compound; symmetry; theory; result; lab value
Hf3Pd4P3; Pnma; r2SCAN meta-GGA; V/N 15.5 Å3/atom; volume 15.40 Å³/atom (295 K, diffraction)
Cu2MgGeTe3S; Cm; HSE06+D3; net magnetic moment μ 0.00 Bohr magnetons per atom; -
AuGe2Si21O48; C2; r2SCAN meta-GGA; computed bandgap 0.17 eV; -
Cu16In8GaAl7Se16S16; P1; r2SCANh; "density 4.83 g/cm^3; energy above the lowest-energy combination of other phases 38 meV per atom"; -